At the LDA level, XA-type Fe2CoSi shows a net magnetization of 1.20 Bohr magnetons per atom. Measurements on Fe2CoSi (F-43m) find a saturation moment per atom of 1.22 μB (polycrystal, 5 K, SQUID magnetometry at 5 T).
At the PBEsol level, LaTiO3 (Imma) (on the lattice of LaGaO3) shows an average DOS within approximately ±0.2 eV of the Fermi level of 0.438 states/eV per atom.
At the PBEsol level, Zr2SC MAX phase shows an E_form of -1.49 eV per atom.
According to SevenNet-l3i5 (machine-learned potential), VPd7 (I4/mmm) has a frequency of the lowest Γ-point optical mode (negative values denote imaginary frequencies) of 96.05 cm^-1.
At the HSE06 level, tetragonal Fe4IrPdGe2 (No. 115) shows a computed VBM–CBM gap of 0.00 eV.
According to TM, cubic PuSb (No. 221) has a net magnetization of 2.85 Bohr magnetons per atom. In experiments on PuSb (Fm-3m), the saturation moment per atom is 0.335 μB (magnetization along the easy [100] axis).
According to rSCAN, orthorhombic Hf4C3Se (No. 65) has an average DOS within approximately ±0.2 eV of the Fermi level of 0.233 states/eV per atom.
According to r2SCAN+rVV10, monoclinic C8H32B6CrO2 (No. 14) (at 1.5 GPa) (remark: not the ground state; doubtful: the cells may be in different spin or electronic states, so their differences needn't come from the stated change) has a net magnetization of 0.08 Bohr magnetons per atom.
At the HSE06 level, rhombohedral ZnTe (No. 160) shows a mass density of 5.520 g/cm3, an average distance from each atom to its closest neighbor of 2.660 Å, an a of 4.340 Å, a c lattice constant of 32.04 Å and a ⟨dNN⟩ (Te site, 4-fold coordination) of 2.662 Å. In the lab, ZnTe (zincblende, F-43m) shows a density of 5.64 g/cm³.
At the PBEsol level, tetragonal Nb7Cr (No. 139) shows a bulk elastic modulus of 188 GPa.
According to HSE06, orthorhombic UTcC2 (No. 62) has a computed VBM–CBM gap of 0.00 eV.
According to r²SCAN, akimotoite (MgSiO3) (R-3) (-1.5% biaxial strain in the (11-20) plane) has a computed VBM–CBM gap of 7.32 eV. When unstrained MgSiO3 (enstatite, Pbca) is measured, the band gap is 8.8 eV (300 K, normal-incidence specular reflectance).
According to r2SCAN+D3(BJ)-ATM, triclinic C17H15PO4 (No. 1) (remark: doubtful: the cell isn't fully relaxed) has an average volume per atom of 9.4 Å³ per atom.
At the SevenNet-l3i5 (machine-learned potential) level, GeSc2Te4 (I-4m2) (remark: doubtful: it includes the strain energy of another functional's geometry) shows an E_form of -0.82 eV per atom.
According to r²SCAN, triclinic As2SnTeSe4 (No. 1) (remark: doubtful) has a me* of 0.85 mₑ.
According to LDA, ZrHfSe2Te2 (P2/m) (+3% uniaxial strain along [100]) has an average volume per atom of 26.4 Å³ per atom.
At the PBEsol level, tetragonal Ti2Co3Ni2Al3 (No. 99) (at 6 GPa) shows an a of 2.807 Å, a c lattice constant of 14.75 Å, a mass density of 6.727 g/cm3, an average distance from each atom to its closest neighbor of 2.458 Å, a smallest first-neighbour distance of nickel of 2.444 Å and a longest Ni–X distance (X = first-shell neighbor) of 2.851 Å.
According to r2SCAN+D3(BJ), trigonal SnPt2S2Se4 (No. 156) has an a of 3.700 Å, a c lattice constant of 16.56 Å, a mass density of 7.518 g/cm3, an average distance from each atom to its closest neighbor of 2.526 Å, a smallest first-neighbour distance of tin of 2.590 Å and a longest Sn–X distance (X = first-shell neighbor) of 2.674 Å.
According to optB88-vdW, tetragonal CsO2 (I4/mmm) (+1.2% biaxial strain in the (001) plane) has a frequency of the lowest Γ-point optical mode (negative values denote imaginary frequencies) of 136.4 cm^-1.
At the revTPSS level, cubic CsNaLaRuO6 (No. 216) shows a computed VBM–CBM gap of 0.00 eV.
According to MS2, rhombohedral Lu6TeO12 (No. 148) (remark: doubtful: it includes the strain energy of another functional's geometry) has an E_form of -3.26 eV per atom.
According to LDA, trigonal ordered Hf0.5Zr0.5NiAuAl (No. 156) has an E_form of -0.65 eV per atom.
According to PBEsol, trigonal RuCo6Ag3 (No. 156) (+1.2% uniaxial strain along [1-100]) has a net magnetization of 0.92 Bohr magnetons per atom.
According to r²SCAN, monoclinic PbHgTe2 (No. 12) has an average DOS within approximately ±0.4 eV of the Fermi level of 0.306 states/eV per atom.
At the HSE12s level, orthorhombic ordered Cd0.5Mg0.5Se (No. 36) shows a computed VBM–CBM gap of 1.61 eV.
At the TM level, trigonal HfNbCGe (No. 164) (+2.4% biaxial strain in the (11-20) plane) shows an average DOS within approximately ±0.2 eV of the Fermi level of 0.386 states/eV per atom.
At the PET-MAD-S 1.6 (machine-learned potential) level, orthorhombic CaAu5Si2 (No. 71) (-0.5% uniaxial strain along [010]) shows an average volume per atom of 19.0 Å³ per atom.
According to PET-MAD-S 1.6 (machine-learned potential), NaSn2As2 (R-3m) (-1.5% uniaxial strain along [1-100]) has an average volume per atom of 25.4 Å³ per atom. Measurements on unstrained NaSn2As2 (R-3m) find a volume of 25.55 Å³/atom (diffraction).
At the PET-OMat-S (machine-learned potential) level, tetragonal ScCr4C4 (No. 87) (+1% uniaxial strain along [110]) shows an average volume per atom of 10.3 Å³ per atom.
According to MACE-MPA-0 (machine-learned potential), TiFe2Sn (P4/mmm) has a frequency of the lowest Γ-point optical mode (negative values denote imaginary frequencies) of 145.9 cm^-1.
According to r2SCAN+SOC, tetragonal MgAc2O4 (No. 139) has a computed VBM–CBM gap of 2.91 eV.
According to G0W0+BSE, cubic Ca2YSbO6 (No. 225) has a reflectivity R(λ = 589 nm) of 10.46 % and a 589 nm refractive index of 1.956.